Calculated properties

| formula | symmetry | functional | volume [Å³ per atom] | lab value |
|---|---|---|---|---|
| PdNiSi | P-62m | PET-OMat-S (machine-learned potential) | 12.7 | - |
| ZnGaAlO<sub>4</sub> | Imma | SevenNet-l3i5 (machine-learned potential) | 10.3 | - |
| V2TaMoC4 | C2/m | r2SCAN | 9.9 | - |
| SnCN<sub>2</sub>H<sub>5</sub>Br<sub>3</sub> | Amm2 | PBEsol+D3 | 16.4 | - |
| MoAlGe | P3<sub>2</sub>12 | PBE | 15.3 | - |
| antifluorite lithium telluride | Fm-3m | PBE | 23.1 | volume 22.93 Å³/atom (diffraction) |
| L10 CoNi | - | MEAM (force field) | 11.0 | - |
| Ga<sub>2</sub>ScAlO<sub>6</sub> | R3 | MACE-MPA-0 (machine-learned potential) | 10.1 | - |